DFT results

## CoAl2 (#123)
HISS results
V/N: 14.2 Å^3/atom

## strontium aluminate (#40)
SevenNet-0 (machine-learned potential) results
V/N: 14.2 Å^3/atom
observed: SrAl2O4 (P21): volume = 13.71 Å³/atom (diffraction)

## Ba2CuO2Cl (R-3m)
GGA-PBEsol results
V/N: 24.2 Å^3/atom
observed: volume = 24.99 Å³/atom (diffraction)

## InAl2GaAsBi3 (#6), at 1 GPa
Hartree-Fock results
V/N: 31.0 Å^3/atom

## Al6LuY (#187)
PET-OMat-S (machine-learned potential) results
V/N: 19.3 Å^3/atom

## Ga2AlNP2 (P3m1), +3% biaxial strain in the (0001) plane
PET-OMAD-S+D3(BJ) (machine-learned potential) results
V/N: 17.3 Å^3/atom

## Mo2TaS5Se (#156)
HSE06+D3(BJ) results
V/N: 17.4 Å^3/atom

## CuTi2Zr (#123)
r2SCAN meta-GGA results
V/N: 17.2 Å^3/atom

## In2ScLaO6 (#148), -0.8% uniaxial strain along [11-20]
r2SCAN meta-GGA results
V/N: 15.1 Å^3/atom

## Tl3IBr2 (#71)
SevenNet-l3i5 (machine-learned potential) results
V/N: 40.6 Å^3/atom

## W2MoTa6Ti3 (#71)
GGA-PBEsol results
V/N: 16.8 Å^3/atom

## B2 CoHf (Pm-3m)
LAK results
remark: not the ground state
V/N: 16.7 Å^3/atom
observed: volume = 15.84 Å³/atom (diffraction)

## GaYCaSi (#38)
vdW-DF results
V/N: 24.6 Å^3/atom

## ScRbTe2 (#164)
r2SCAN meta-GGA results
V/N: 34.7 Å^3/atom

## La2AsTe (#166), -1% biaxial strain in the (11-20) plane
r2SCAN meta-GGA results
V/N: 31.6 Å^3/atom

## Cu2MgSiTe3Se (#8)
r2SCAN meta-GGA results
V/N: 26.2 Å^3/atom

## CaLaPt4 (F-43m)
MS-B86bl results
V/N: 19.1 Å^3/atom

## Y2SiSe (#123)
PET-OMAD-S (machine-learned potential) results
V/N: 23.5 Å^3/atom

## Ti3InN (Pm-3m), +4.5% uniaxial strain along [001]
SG4 results
V/N: 14.5 Å^3/atom

## BiInCu (#186)
r2SCAN meta-GGA results
V/N: 23.9 Å^3/atom

## Pt7AgGe2 (#8)
GGA-PBEsol results
V/N: 16.0 Å^3/atom

## VTaCSe2 (P3m1), -0.75% biaxial strain in the (11-20) plane
vdW-DF-C09 results
V/N: 15.7 Å^3/atom

## zinc-blende BP (F-43m)
AM05 results
V/N: 11.8 Å^3/atom
observed: volume = 11.68 Å³/atom (diffraction)

## MoTa5 (#123)
GGA-PBEsol results
V/N: 17.2 Å^3/atom

## ZnBeSi2As4 (#82)
HSE06 hybrid DFT results
V/N: 20.2 Å^3/atom

## CuRhTi (#107)
GGA-PBEsol results
V/N: 13.5 Å^3/atom

## Pt4HfSe9Te (#156), +1.6% biaxial strain in the (0001) plane
rVV10 results
V/N: 23.4 Å^3/atom

## Ti2BaKO6 (#25)
r2SCAN meta-GGA results
V/N: 12.6 Å^3/atom

## MgCd4Se5 (R3m), +1.2% biaxial strain in the (0001) plane
r2SCAN meta-GGA results
V/N: 28.7 Å^3/atom

## CoNi5 (P4/mmm), +0.8% uniaxial strain along [110]
r2SCAN meta-GGA results
V/N: 10.6 Å^3/atom

## Pd2In3 (P-3m1)
r2SCAN+SOC results
V/N: 20.0 Å^3/atom

## InHg2AgTe4 (#121)
DFT-LDA results
V/N: 33.2 Å^3/atom